Calculated properties

Task: estimate the DFT (r2SCAN) result for Gd2Ni2O7 in Fd-3m.
Answer: density 7.43 g/cm³, energy above competing phases 54 meV/atom and cohesive energy 5.57 eV/atom

Q: What does r²SCAN+U give for TiNb₆V₄O₁₄ in #15?
A: The theoretical band gap is 1.37 eV.

Task: estimate the Meep, on r²SCAN result for Ta₈WRe₃Au₁₂ in #6.
Answer: wire-grid extinction ratio at 365 nm 29.4 dB and wire-grid transmittance at 365 nm 66 %

Q: What does DFT (r2SCAN) give for YGaAs₂ in #33?
A: The magnetic moment is 0.00 μB per atom.

Q: What does DFT (r2SCAN) give for Y2O2Te in I4/mmm?
A: The volume is 19.2 Å³ per atom.

Task: estimate the a learned potential, Reuss's bound at 300 K, on a structure that the potential relaxed and DFT didn't result for CuMn₂InTe₄ in #121.
Answer: Reuss bulk modulus at 300 K by a learned potential 45.4 GPa

Task: estimate the DFT (r2SCAN) result for Sr₄La₄Al₆HfWO₂₄ in #12.
Answer: density 6.56 g/cm³, energy above competing phases 37 meV/atom and cohesive energy 6.58 eV/atom

Q: What does hybrid DFT (HSE06) give for orthorhombic PdS₂ in #61?
A: The theoretical band gap is 0.81 eV.
In experiments on PdS2 (Pbca), the band gap is 0.7 eV.

Q: What does phonons alone in r²SCAN, at 300 K give for Y₂Cu₃Zn₈Ga₆ in #166?
A: The mean free path of electrons at 300 K in r2SCAN is 12.0 nm.

Q: What does hybrid DFT (HSE06) give for orthorhombic perovskite NaTaO₃ in #62?
A: The theoretical band gap is 4.21 eV.
In the lab, NaTaO3 (Pnma) shows a band gap of 4.1 eV (orthorhombic, direct).

Task: estimate the TASK result for YHSe in P-6m2.
Answer: theoretical excess of the least direct gap over the band gap in TASK 0.18 eV

Task: estimate the r²SCAN+DMFT at 600 K with a fixed double counting, paramagnetic, with an assumed rate for phonons result for LiVAu₆ in #225 (double counting: fixed, bands: r2scan, kelvin: 600).
Answer: resistivity at 600 K by DMFT 79 μΩ cm and Seebeck coefficient at 600 K by DMFT 4 μV/K

Task: estimate the DFT (r2SCAN) result for BaAcN₄ in #12.
Answer: density 6.78 g/cm³, energy above competing phases 61 meV/atom, cohesive energy 4.86 eV/atom and states at Fermi level 0.25 per eV per atom

Task: estimate the r²SCANh result for Al₂Zr₅O₁₃ in #10.
Answer: theoretical least direct gap 4.79 eV, theoretical band gap with spin-orbit coupling 4.76 eV, density 3.37 g/cm³ and energy above competing phases 284 meV/atom

Task: estimate the Boltzmann equation in PET-OMat, on a structure that the potential relaxed and DFT didn't result for Sr₃Cu₄O₈ in #14 (temperature: 300).
Answer: mean width of the phonons, as a share of their frequency, at 300 K by the Boltzmann equation in a learned potential 3.94 %, share of the lattice thermal conductivity that is tunnelling between modes at 300 K by the Boltzmann equation in a learned potential 23.76 %, share of the heat-carrying phonons' scattering that is by four-phonon collisions at 300 K by the Boltzmann equation in a learned potential 14.1 % and free path beyond which half of the heat is carried at 300 K by the Boltzmann equation in a learned potential 7.9 nm

Q: What does DFT (r2SCAN) give for the (11-21) surface of ScAlTeO6 in P321 (remark: may be polar)?
A: The surface energy is 1.42 J/m².